{"formula": "monoclinic ZrTiN₂O", "sg": "Cc", "case": "(001) in-plane biaxial strain of -2%", "xc": "PBE", "maximum first-shell bond length around oxygen [Å]": 2.212, "strain perpendicular to the (001) plane [%]": 2.064}
{"formula": "hexagonal lanthanum ruthenium silicide LaRu₃Si₂", "sg": "P6/mmm", "xc": "r2SCAN", "electronic DOS in a window of about ±0.2 eV centered on the Fermi energy [states/eV per atom]": 0.847}
{"formula": "cubic strontium titanate", "sg": "Pm3̄m", "xc": "PBEsol", "volume [Å³/atom]": 11.9, "experiment": "volume 11.85 Å³/atom (diffraction)"}
{"formula": "anti-CdI2-type dititanium oxide", "case": "at a pressure of 6 GPa", "xc": "PBEsol", "lattice constant a [Å]": 2.923, "length of lattice vector c [Å]": 4.689, "ρ [g/cm³]": 5.345, "avg. NN distance rNN [Å]": 2.095, "min. O–1NN distance [Å]": 2.095, "maximum first-shell bond length around oxygen [Å]": 2.095, "experiment": "Ti2O (anti-CdI2 type, P-3m1) at ambient pressure: a = 2.96 Å (298 K); Ti2O (hexagonal, P-3m1) at ambient pressure: density 5 g/cm³ (X-ray density)"}
{"formula": "Fe3Co2Ni2", "sg": "Cm", "case": "+4.5% biaxial strain in the (010) plane, other dimensions held", "xc": "PBEsol", "net magnetization [μB/atom]": 1.85}
{"formula": "K3SbCl6", "sg": "Fm-3m", "xc": "PBEsol", "theoretical band-gap energy [eV]": 3.27}
{"formula": "zirconium dichloride (ZrCl₂)", "case": "isolated sheet", "xc": "PET-MAD-S 1.6 (machine-learned potential)", "heat of formation [eV atom⁻¹]": -1.91}
{"formula": "trigonal Au-Cu-Sn compound AuCuSn₂", "sg": "P3̄m1", "case": "uniaxial strain ∥ [0001]: +3%", "xc": "PET-OMAD-S (machine-learned potential)", "energy relative to the unstrained structure [meV/atom]": 5.910, "uniaxial stress (tension positive) [GPa]": 2.962}
{"formula": "SnNiF4", "sg": "C2/c", "xc": "PBE+U", "lattice constant a [Å]": 9.895, "unit cell dimension b [Å]": 5.987, "length of lattice vector c [Å]": 12.96, "conventional unit-cell parameter β [deg]": 95.80}
{"formula": "Cd2SSe", "sg": "P4/mmm", "case": "at 2 GPa", "xc": "LDA", "volume [Å³/atom]": 20.0}
{"formula": "wurtzite indium phosphide", "sg": "P6₃mc", "xc": "LDA", "volume [Å³/atom]": 24.6, "experiment": "InP (F-43m): volume 25.03 Å³/atom (diffraction)"}
{"formula": "rhombohedral lithium indium oxide (LiInO₂)", "sg": "R3̄m", "xc": "PBEsol", "compression modulus [GPa]": 102}
{"formula": "hexagonal cadmium telluride", "xc": "LDA", "elastic stiffness coefficient c33 [GPa]": 77.22, "elastic stiffness coefficient c44 [GPa]": 12.40, "VRH Poisson's ratio": 0.352, "polycrystalline longitudinal sound velocity [km/s]": 3.302, "S-wave velocity of the polycrystalline material [km/s]": 1.579, "Debye temperature derived from elastic moduli [K]": 163.8, "experiment": "CdTe (phase not stated): Debye temperature 158 K (low-temperature limit); CdTe (zincblende, F-43m): Poisson's ratio 0.41, longitudinal speed of sound 3.4 km/s (300 K), transverse speed of sound 1.7 km/s (300 K)"}
{"formula": "double perovskite Cs₂AgInF₆", "xc": "PBEsol", "theoretical minimum direct band gap [eV]": 1.858}
{"formula": "orthorhombic zirconium tantalum silicide ZrTa₃Si₄", "sg": "Pmm2", "xc": "PET-OMAD-S (machine-learned potential)", "remark": "without LO-TO splitting", "maximum zone-center phonon frequency (no LO-TO splitting) [cm^-1]": 417}
{"formula": "WC-type molybdenum phosphide", "xc": "LDA", "remark": "doubtful: it includes the strain energy of another functional's geometry", "heat of formation [eV atom⁻¹]": -0.78}